{"compound": "Sr3Si5", "space_group": "P-62m, #189", "method": "DFT-r2SCAN", "V/N [Å³/atom]": 25}
{"compound": "Ca2TaWN5", "space_group": "Cmc21", "method": "DFT-r2SCAN", "E_form [eV/atom]": -1.2}
{"compound": "Ho3LiGe2O8F2", "space_group": "C2/c, #15", "method": "r²SCAN shifted to the HSE06 gap", "refractive index n at 17° from [100] (λ = 589 nm)": 1.78, "refractive index along the b axis at 589 nm": 1.80, "RI at 589 nm (23° from the c axis)": 1.81}
{"compound": "RbIO2F2", "space_group": "Pca21", "method": "DFT-r2SCAN", "E_form [eV/atom]": -1.5, "measured": "formation enthalpy = -875.3 kJ/mol (298 K, solution calorimetry)"}
{"compound": "Ni5Ti3P4", "space_group": "Pm, #6", "method": "DFT-r2SCAN", "interband imaginary permittivity ε″ at 0.5 eV": 63, "interband imaginary permittivity ε″ at 0.75 eV": 44, "interband imaginary permittivity ε″ at 1 eV": 33, "interband imaginary permittivity ε″ at 1.25 eV": 27, "interband imaginary permittivity ε″ at 1.5 eV": 24, "interband imaginary permittivity ε″ at 2 eV": 20}
{"compound": "Al2BeSe4", "space_group": "I-4, #82", "method": "DFT-r2SCAN", "effective mass of electrons in the (001) plane [m₀]": 0.32, "electron effective mass along the c axis [m₀]": 0.79}
{"compound": "Ni5ZrB2", "space_group": "Immm, #71", "method": "DFT-r2SCAN", "second-order elastic constant C44 [GPa]": 78.3, "second-order elastic constant C55 [GPa]": 186, "second-order elastic constant C66 [GPa]": 139}
{"compound": "UBr2Cl", "space_group": "Cmcm", "method": "r²SCAN+rVV10", "hole effective mass along the a axis [m₀]": 0.73, "c-axis hole mass mh,c [m₀]": 21}
{"compound": "BiMg30CoO32", "space_group": "P4/mmm", "method": "r²SCAN+U", "energy above the hull (EAH) [meV atom⁻¹]": 70, "density [g/cm³]": 4.07, "spin-orbit-corrected formation energy per atom [eV/atom]": -2.853}
{"compound": "VHfNaSe4", "space_group": "Cm, #8", "method": "r²SCAN+rVV10", "E_form [eV/atom]": -1.3}
{"compound": "LiSbTeO6", "space_group": "P-31c, #163", "method": "DFT-r2SCAN", "me* (DOS) [m₀]": 0.45, "effective density of states in the conduction band at room temperature [cm⁻³]": 7.7e+18, "CB1–CB2 separation [eV]": 0.79, "hole effective mass [m₀]": 4.1, "hole DOS mass mdh [m₀]": 7.4, "valence-band effective DOS at room temperature [cm⁻³]": 5.1e+20}
{"compound": "RhO(OH)", "space_group": "Pmn21", "method": "DFT-r2SCAN", "V/N [Å³/atom]": 8}
{"compound": "ZnBa2AsN", "space_group": "P21/m, #11", "method": "r²SCAN+rVV10", "VB1–VB2 splitting [eV]": 0.49}
{"compound": "ScY2Tl3S6", "space_group": "C2/m, #12", "method": "r²SCAN + spin-orbit coupling", "SOC-induced valence-band spin splitting [meV]": 0.00, "valence-band spin-splitting constant [eV Å]": 0.00, "conduction band spin-splitting energy [meV]": 0.00, "conduction-band spin-splitting coefficient α [eV Å]": 0.00}
{"compound": "Zn2Ba2As2O", "space_group": "P63/mmc, #194", "method": "DFT-r2SCAN", "VB1–VB2 splitting [eV]": 0.00}
{"compound": "Pd6Zn2Si", "space_group": "P-62m", "method": "DFT-r2SCAN", "remark": "metallic, and in good metals electrons carry most of the heat", "bulk-to-shear modulus ratio": 5.06, "longitudinal speed of sound [km/s]": 4.48, "shear-wave speed cs [km/s]": 1.77, "Debye-averaged speed of sound [km/s]": 2.01, "T_Debye [K]": 246, "theoretical minimum κL [W/mK]": 0.76}